First-principles data

compound & symmetry & case & method & remark & result & expt. \\
\hline
SrMoNO2 & P4/mmm & - & LDA & - & density of states within about 0.2 eV of the Fermi level 0.225 states/eV per atom & - \\
C18H14O2Se2 & P-1 & at a pressure of 4 GPa & GLLB-SC & - & computed band gap 0.7 eV & - \\
SnGe3Si10 & R3m & +1% (0001) biaxial strain & PBEsol & - & density of states within about 0.4 eV of the Fermi level 0.094 states/eV per atom; energy relative to the unstrained cell 2.254 meV/atom; mean in-plane stress, positive in tension 1.755 GPa & - \\
MnV2S2Se2 & C2/m & FM configuration & LDA & - & computed band gap 0.0 eV & - \\
BiNbO4 & P2/c & - & HSE06 & - & computed smallest direct gap 3.358 eV; hole mass (harmonic mean over directions) 0.802 m_e & BiNbO4 (P-1): band gap 3.36 eV (powder, diffuse reflectance) \\
rock-salt CdSe & - & uniaxial strain ε = +0.75% along [001] & MS2 & - & volume 23 Å³ per atom & unstrained CdSe (P63mc): volume 28.05 Å³/atom (diffraction) \\
Au3NbS3Se & R3m & - & mTASK & - & hole mass (harmonic mean over directions) 0.568 m_e & - \\
BaAg2TiTeS2Se & P1 & - & SevenNet-l3i5 (machine-learned potential) & - & lowest optical phonon at the zone centre (negative if imaginary) 22.85 cm⁻¹ & - \\
Ni2Pd4Cu3In3 & P3m1 & - & r2SCAN & - & density of states within about 0.4 eV of the Fermi level 0.520 states/eV per atom & - \\
Rb2SrCdAs2 & P-4m2 & - & WC & doubtful: it includes the strain energy of another functional's geometry & formation energy -0.6 eV per atom & - \\
TlInB2O6 & R-3 & -3% (11-20) biaxial strain & PBEsol & - & hole mass (harmonic mean over directions) 1.255 m_e; energy relative to the unstrained cell 15.07 meV/atom; mean in-plane stress, positive in tension -7.341 GPa & - \\
C6H2Ga2Cl2O4 & P-1 & - & HSE06+D3 & - & volume 13 Å³ per atom & - \\
MgHg2Zn3Te6 & Cm & - & PBEsol & - & volume 31 Å³ per atom & - \\
Mg4Ag2Au4InHg & P2/m & - & AM05 & doubtful: it includes the strain energy of another functional's geometry & formation energy -0.4 eV per atom & - \\
La2STeH2 & P-3m1 & uniaxial strain ε = +3% along [1-100] & GW (G₀W₀@r2SCAN) & - & computed band gap 2.9 eV & - \\
Ta3NbO10 & Cm & (001) in-plane biaxial strain of +1.6%, no out-of-plane cell relaxation & PBEsol & doubtful & electron effective mass 0.42 electron masses & - \\
Co5Si & Cmmm & - & PBEsol & - & formation energy -0.2 eV per atom & - \\
Ti4Se6TeS & P1 & - & r2SCAN+D3(BJ) & - & volume 22 Å³ per atom & - \\
Zr2MoSb & P4/mmm & - & SOGGA & - & density of states within about 0.2 eV of the Fermi level 0.678 states/eV per atom; mean Fermi velocity 4.261 10⁵ m/s & - \\
Mn3Ge & Pm-3m & +3% uniaxial strain along [001] & WC & - & density of states within about 0.2 eV of the Fermi level 1.114 states/eV per atom; mean Fermi velocity 1.907 10⁵ m/s; spin polarisation near the Fermi level 57.86 %; largest spin moment on one atom 1.692 μB; magnetocrystalline anisotropy (positive for an easy axis) -0.060 meV/atom; magnetocrystalline anisotropy per volume (positive for an easy axis) -0.815 MJ/m³ & Mn3Ge (P63/mmc): ordered moment 2.5 μB (for Mn, roughly, at 100 K, by neutron diffraction, on a powder); unstrained Mn3Ge (D0_22, I4/mmm): magnetic anisotropy constant 0.91 MJ/m³ (298 K) \\
La6ZrNbBi10 & P-31m & - & PET-OMAD-S (machine-learned potential) & - & shear modulus (Hill average) 23.02 GPa; Young's modulus (Hill average) 60.53 GPa; elastic constant C11 83.20 GPa; elastic constant C12 44.23 GPa; elastic constant C13 33.03 GPa; elastic constant C33 103.0 GPa & - \\
TiV2SnS8 & P2/m & - & rVV10 & - & bulk modulus 43 GPa & - \\
Ta6Pt7 & R-3m & - & N12 & - & formation energy -0.4 eV per atom & - \\
Y5ScSb6 & C2/m & - & HSE06 & - & density of states within about 0.4 eV of the Fermi level 0.106 states/eV per atom & - \\